DFT results

crystal  space group  case  theory  volume per atom [A^3/atom]  experimental value
TiNiSi4  R-3m  uniaxial strain ε = +1% along [11-20]  PBEsol  14.5  -
Sn2ZrTiO6  P4/mmm  -  WC  13.1  -
PbCdSeTe  R3m  -  PET-MAD-S 1.6 (machine-learned potential)  28.7  -
Zn2SSe  R-3m  -  PBEsol  17.0  -
Cr2AlB2  Cmmm  -  PET-OMat-S (machine-learned potential)  9.4  -
MnVO4  Cmmm  -  PBEsol  9.4  -
CoCu  C2/m  C2/m-type ordering  PBE  11.4  -
LaPt5  P6/mmm  -  SevenNet-l3i5 (machine-learned potential)  19.1  volume = 18.42 Å³/atom (diffraction)
Ta3N5  Imm2  -  PET-OMAD-S+D3(BJ) (machine-learned potential)  11.1  Ta3N5 (Cmcm): volume = 12.82 Å³/atom (diffraction)
tetragonal SrZrO3  -  -  rigid-ion Morse (force field)  14.1  SrZrO3 (Pnma): volume = 13.79 Å³/atom (diffraction)
Ga2SeS  Pmn2_1  at p = 2 GPa  PET-OMat-S (machine-learned potential)  22.4  -
Ti2CN  R-3m  uniaxial strain ε = +4.5% along [1-100]  PBE  10.2  -
Mg3Zn2O5  C2/m  uniaxial strain ε = +3% along [001]  SevenNet-l3i5 (machine-learned potential)  10.0  -
YNbO4  P-4m2  at p = 4 GPa  PET-MAD-S 1.6 (machine-learned potential)  11.2  YNbO4 (C2/c) at ambient pressure: volume = 12.22 Å³/atom (diffraction)
cristobalite-type BPO4  I-4  -  PBE+D3(BJ)  10.5  volume = 10.38 Å³/atom (diffraction)
BiSbTe3  R3m  at p = 6 GPa  rev-vdW-DF2  30.4  -
TiHfCN  R-3m  uniaxial strain ε = +2% along [11-20]  PET-OMAD-S (machine-learned potential)  10.9  -
Sc2S3  C2/m  -  SevenNet-0+D3(BJ) (machine-learned potential)  20.4  -
Hf5N5O2  C2/m  -  rSCAN  11.4  -
θ-Al2O3  -  uniaxial strain ε = +3% along [010]  rigid-ion Morse (force field)  9.0  unstrained Al2O3 (C2/m): volume = 9.37 Å³/atom (diffraction)
As2P5I3  Cm  at 4 GPa  LDA  21.9  -
BAlNSb  Pmm2  at p = 9 GPa  LDA  13.1  -
CrTiCN  Cm  -  PBEsol  9.0  -
PtCuNi  F-43m  -  PBEsol  14.2  -